PtAgBi2 in P-3m1, (01-11) surface
functional: r2SCAN meta-GGA
surface energy γ: 0.61 J/m2

Y4As3Se in I4/mmm
functional: r²SCAN+rVV10
volume: 24.2 A^3/atom

Nb₃GaSi in Pmc2₁, (121) slab
functional: the study of adsorption in HSE06+D4 (starting from r²SCAN's structures)
remark: on one of two sides that nearly tie
hydrogen adsorption energy E_ads at the HSE06-D4 level: -1.498 eV

ZnNi₇B₁₆O₃₂ in C2
functional: r²SCAN+U
incompressibility: 207 GPa

full-Heusler Ni₂TiSn
functional: r2SCAN meta-GGA
ΔHf: -0.43 eV per atom
experimental value: formation enthalpy -187 kJ/mol (298 K, direct reaction calorimetry)

Rh₂AuSn₄ in R3̄m
functional: r2SCAN meta-GGA
lowest formation energy of an AB + BA antisite defect pair: 0.39 eV

NaPt₃Ga₂ in P6/mmm
functional: r2SCAN meta-GGA
magnetic moment: 0.00 μ_B/atom

ScMg₅ in P6̄2m
functional: r2SCAN meta-GGA
magnetic moment: 0.00 μ_B/atom

V₂SiO₅ in P1̄, (011) slab
functional: r2SCAN meta-GGA
surface energy γ: 1.33 J/m2

ZrAuZn₄ in I4̄m2, (101) slab
functional: RPBE
nitrogen adsorption energy calculated with the RPBE functional: -0.57 eV

Ti₄MoC₅ in R3̄m, isolated Pd impurity
functional: r2SCAN meta-GGA
Pd solution energy E_sol: 2.25 eV
solution energy of Pd referenced to its chemical potential at saturation: 2.69 eV
volume change per Pd solute atom: 14.6 Å^3

MgZnSi₂As₄ in I4̄, Mn dopant on a Si site (Mn_{Si})
functional: the study of a defect (r²SCAN, along one configuration coordinate)
full width at half maximum of the defect emission at room temperature: 0.15 eV

Sm2RhGe3 in P6/mmm
functional: r2SCAN meta-GGA
rigidity modulus: 57 GPa
E-modulus: 143 GPa

Na6Ni3MnSb2O12 in P2
functional: r²SCAN+U
incompressibility: 114 GPa

BeO in P4₂/mnm
functional: HSE06 with spin-orbit coupling where it matters, at 300 K
HSE06 density-of-states hole mass mdh: 3.43 m0

Ca₃Bi₂O₇ in Cmc2₁
functional: r2SCAN meta-GGA
calculated density: 6.10 g/cm³
energy relative to competing phases: 64 meV/atom
cohesive energy per atom: 4.72 eV per atom
electronic DOS g(EF): 0.21 per eV per atom

Nd₈NiCr₇O₂₄ in P1̄
functional: r²SCAN+U
incompressibility: 189 GPa

NiGaSn in F-43m
functional: r2SCAN meta-GGA
average formation energy E_f for a vacancy set: 0.88 eV

BiGaO3 in Pcca
functional: r²SCAN+rVV10
calculated smallest direct band-gap energy Eg,dir: 2.43 eV

LaIr₂B₂C in I4/mmm
functional: GGA-PBEsol
incompressibility: 233 GPa

Ta4Ni2N in Fd-3m, (110) surface, no spin
functional: r2SCAN meta-GGA
surface energy γ: 3.06 J/m2

PtTe₇Se₃₂ in P1
functional: r²SCAN+rVV10
volume: 30.6 A^3/atom

Ba₃O₂Br in P3̄m1, (011̄1) slab
functional: r2SCAN meta-GGA
work function: 2.35 eV

Bi₄As₂S₃ in P3̄m1
functional: r²SCAN+rVV10
incompressibility: 44 GPa

geikielite (MgTiO₃) in R3̄, (101̄4) slab
functional: HSE06, as a correction to r²SCAN
remark: about 1.6 eV less on a face of like energy
E_vac − EC (HSE06): 3.07 eV
HSE06 ionization potential of the most stable surface: 8.44 eV

Ca₂InTaO₆ in P2₁/c
functional: HSE06 hybrid DFT
calculated band-gap energy: 5.66 eV

double perovskite Ba₂NiMoO₆ in Fm3̄m, element: O
functional: r2SCAN meta-GGA
surface oxygen vacancy formation energy: 2.60 eV

InTaSe₂ in P6̄m2
functional: GGA-PBEsol
rigidity modulus: 23 GPa
E-modulus: 61 GPa

Ba7CaW8N24 in P1
functional: HSE06 hybrid DFT
bandgap calculated with spin–orbit coupling (SOC): 2.30 eV
calculated density: 7.08 g/cm³
energy relative to competing phases: 80 meV/atom

ZrVTc₂ in Fm3̄m, (210) slab
functional: r2SCAN meta-GGA
surface energy γ: 2.78 J/m2

Sc₆WO₁₂ in R3̄
functional: an optimally tuned hybrid with spin-orbit coupling
calculated band-gap energy: 5.35 eV

RaSrAuSi₃ in Fmmm
functional: r2SCAN meta-GGA
volume: 25.9 A^3/atom